First-principles data

We ran SCAN on BaBiS2Br (I4mm) and found that its density of states within about 0.2 eV of the Fermi level is 0.213 states/eV per atom. When CoCu5 (P4/mmm) is calculated with PBEsol, the magnetic moment is 0.27 μB per atom. We ran r2SCAN on a two-dimensional crystal of CoCl2 (cobalt(II) chloride) (uniaxial strain of +1% in the sheet plane, transverse to the shortest primitive vector) and found that its largest spin moment on one atom is 2.633 μB. We ran PBE on fluorite-type AuGa2 and found that its volume is 19.9 Å³ per atom. As measured, AuGa2 (Fm-3m) has a volume of 18.57 Å³/atom (diffraction). When tetragonal perovskite BTO is calculated with PBEsol (remark: without LO-TO splitting), the highest zone-center phonon is 515 cm⁻¹. Experiment gives it a highest zone-centre phonon of 519 cm⁻¹ (polycrystal, Raman). When D022 VNi3 (I4/mmm) (at 4 GPa) is calculated with PBEsol, the density of states within about 0.2 eV of the Fermi level is 0.674 states/eV per atom and the mean Fermi velocity is 2.685 10⁵ m/s. We ran PBE+D3(BJ) on PbAs2Nb2O9 (I4/mmm) and found that its calculated band gap is 1.28 eV. When GeCuPF (P4/mmm) is calculated with PBEsol, the density of states within about 0.2 eV of the Fermi level is 0.156 states/eV per atom, the mean Fermi velocity is 11.34 10⁵ m/s, the shear modulus (Hill average) is 48.72 GPa, the Young's modulus (Hill average) is 124.9 GPa, the elastic constant C11 is 140.0 GPa and the elastic constant C12 is 51.94 GPa. When ordered W0.5Mo0.5O3 (P4mm) ((001)-plane biaxial strain: -1%) is calculated with PET-OMAD-S (machine-learned potential), the energy relative to the unstrained cell is 3.354 meV/atom and the mean in-plane stress, positive in tension is -3.810 GPa. We ran GW (G0W0@PBE) on ordered Sn0.125Si0.875 (P-43m) (under uniaxial strain of +0.5% in the [110] direction) and found that its calculated band gap is 0.62 eV. When KScPBr (R3m) is calculated with PBE, the elastic constant C33 is 58.47 GPa, the elastic constant C44 is 15.43 GPa, the Poisson's ratio (Hill average) is 0.277, the longitudinal speed of sound in a polycrystal is 4.380 km/s, the transverse speed of sound in a polycrystal is 2.434 km/s and the elastic Debye temperature is 268.5 K. When trigonal MnBi2Se4 is calculated with LDA, the magnetic moment is 0.71 μB per atom.